With GGA-PBEsol, we obtain for tetragonal VPt intermetallic (#123) a cell volume per atom of 13.8 A^3/atom. When VPt (P4/mmm) is measured, the volume is 14.08 Å³/atom (diffraction).
With optB88-vdW, we obtain for GaAl3AsBi3 (P3m1) a cell volume per atom of 30.6 A^3/atom.
Calculations on Sn2S2SeTe (P3m1) with vdW-DF-cx yield a cell volume per atom of 25.8 A^3/atom.
Calculations on monoclinic cesium thallium indium oxide (Cs$_2$TlInO$_4$) (#10) with r2SCAN meta-GGA yield a cell volume per atom of 17.6 A^3/atom.
Calculations on monoclinic indium aluminum gallium nitride (In$_4$AlGaN$_6$) (#6) (-1% uniaxial strain along [100]) with HSE06 hybrid DFT yield a cell volume per atom of 13.7 A^3/atom.
Calculations on rhombohedral lithium thallium bismuth bromide (Li$_2$TlBiBr$_6$) (#148) with GGA-PBEsol yield a cell volume per atom of 32.4 A^3/atom.
With r²SCAN+D3(BJ), we obtain for trigonal PtSnTe$_3$S (#156) a cell volume per atom of 26.2 A^3/atom.
With r2SCAN meta-GGA, we obtain for rhombohedral copper tin antimonide (CuSn$_2$Sb) (#166) a cell volume per atom of 23.8 A^3/atom.